Computed values

Ba-Mg-Sc-Bi compound Ba₂Mg₂ScBi₄ (space group C2/m), (001)-oriented surface, 14.4 Å film by LDA => theoretical electronic band gap 0.00 eV
chalcopyrite CuBSe₂ (space group I4̄2d), substitutional Cl impurity at the Se site (Cl_Se), 1 in 16 by rMS-RPBEl (remark: doubtful: it includes the strain energy of another functional's geometry) => energy of substitution 0.97 eV
GdCr2Si2 (space group I4/mmm), (100) surface, 3.8 Å film by PBEsol+SOC (remark: doubtful) => magnetization M 1.50 μB per atom
C15 Laves phase TaV₂ by r2SCAN => unit cell dimension a 7.107 Å; vs experiment: a = 7.16 Å (diffraction)
alpha-Ge₃N₄, substitutional Li impurity at the Ge site (Li_Ge) (site 1 of 2), 1 in 12 by r2SCAN+rVV10 (remark: doubtful: it includes the strain energy of another functional's geometry) => energy of substitution 5.08 eV
V-Mo-Fe compound V₆MoFe (space group P4/mmm), neutral missing vanadium atom (Va_V) (site 1 of 3), 32-atom cell by r2SCAN-L => average DOS within approximately ±0.4 eV of the Fermi level 1.044 states/eV per atom
BaAg2SnSe3Te (space group P1) by HSE06 (remark: doubtful) => theoretical widest gap in the density of states around E_F 0.565 eV
pyrochlore Ca₂Ta₂O₇, substitutional S impurity at the O site (S_O) (next to 2 Ta), 1 in 28 by PBEsol => energy of substitution 4.49 eV
Mn-Hg compound Mn₂Hg₅ (space group P4/mbm), (100)-oriented surface, 4.9 Å film by HSE06 => work function φ 4.06 eV
La2Al2PbGe3 (space group P3m1) by OFR2 (remark: doubtful: it includes the strain energy of another functional's geometry) => formation energy per atom -0.49 eV per atom
Ca-Pt-Al compound CaPtAl₃ (space group Fmm2) by r2SCAN => bulk modulus B_0 86 GPa
Mg-Ga-Sn compound Mg₁₄GaSn (space group P4/mmm) by r2SCAN-L => average DOS within approximately ±0.4 eV of the Fermi level 0.405 states/eV per atom